DFT results

## triclinic C$_{10}$H$_{15}$N$_{3}$O$_{8}$ (space group P1)
HSE06+D3 results
calculated smallest valence-to-conduction band gap at the same k-point: 5.935 eV

## beta-TiPt
r²SCAN results
cell parameter a: 3.164 angstrom
crystal density: 12.74 g/cm^3
average nearest-neighbor distance ⟨d$_{NN}$⟩: 2.740 angstrom
measured: a = 3.192 Å (diffraction)

## orthorhombic CoAlY (space group Pnma)
PET-OMat-S (machine-learned potential) results
softest optical mode frequency at q = 0 (negative if unstable): 104.7 cm⁻¹

## trigonal AgCo$_{4}$Ni$_{3}$ (space group P3m1), -2.25% biaxial strain in the (0001) plane
PBEsol results
ε$_{zz}$ (z normal to the (0001) plane): 1.396 %

## hexagonal YZnSn (space group P6$_{3}$/mmc)
r²SCAN+D3(BJ) results
DOS within ~0.2 eV of E$_{F}$: 0.420 states/eV per atom

## monoclinic Na$_{2}$AuGaF$_{6}$ (space group C2/m), +1% biaxial strain in the (100) plane, other dimensions held
SOGGA11 results
calculated smallest valence-to-conduction band gap at the same k-point: 3.752 eV

## tetragonal Sc$_{3}$RhCo$_{2}$ (space group I4/mmm), I4/mmm order with 67% unlike pairs
rMS-RPBEl results
remark: doubtful: it includes the strain energy of another functional's geometry
ΔH$_{f}$: -0.54 eV/atom

## tetragonal Eu$_{2}$Zn$_{7}$Al (space group P$\bar{4}$m2), -1% uniaxial strain along [110]
PBEsol results
cell parameter a: 4.157 angstrom
cell parameter along the c axis: 10.69 angstrom
crystal density: 7.089 g/cm^3
average nearest-neighbor distance ⟨d$_{NN}$⟩: 2.630 angstrom
shortest Al–X distance (X in the first shell): 2.546 angstrom
maximum first-shell bond length around aluminum: 2.546 angstrom

## triclinic CuAgCdGeSe$_{2}$Te$_{2}$ (space group P1)
vdW-DF-C09 results
remark: doubtful: the gap is so narrow that the bands may be crossed or inverted
calculated electronic band gap: 0.02 eV

## trigonal Ga$_{4}$Al$_{4}$Se$_{7}$S (space group P3m1), +4.5% biaxial strain in the (0001) plane
HSE06+D3 results
calculated electronic band gap: 0.99 eV

## TmMn2Ge2 (space group I4/mmm), -1.5% biaxial strain in the (110) plane
SevenNet-0 (machine-learned potential) results
ΔE vs. the undeformed cell: 4.865 meV atom⁻¹
direction-averaged in-plane stress σ$_{ip}$ (positive for tension): -3.183 GPa

## trigonal W$_{2}$MoSe$_{4}$Te$_{2}$ (space group P3m1)
r²SCAN+D3(BJ) results
harmonic mean of the directional hole effective masses: 0.919 m₀

## orthorhombic Be$_{2}$Zn$_{2}$STe$_{3}$ (space group Pmm2), at 2 GPa
PBEsol+U results
volume: 21.7 Å^3/atom

## tetragonal ordered ZnS$_{0.5}$Se$_{0.5}$ (space group P$\bar{4}$m2)
PBE0@PBE results
calculated smallest valence-to-conduction band gap at the same k-point: 3.490 eV

## AlB2-type CrB$_{2}$
r²SCAN results
magnetic moment per atom: 0.67 μB/atom

## monoclinic FeAg$_{2}$ZnO$_{4}$ (space group P2/m), spins parallel
BEEF-vdW results
volume: 12.5 Å^3/atom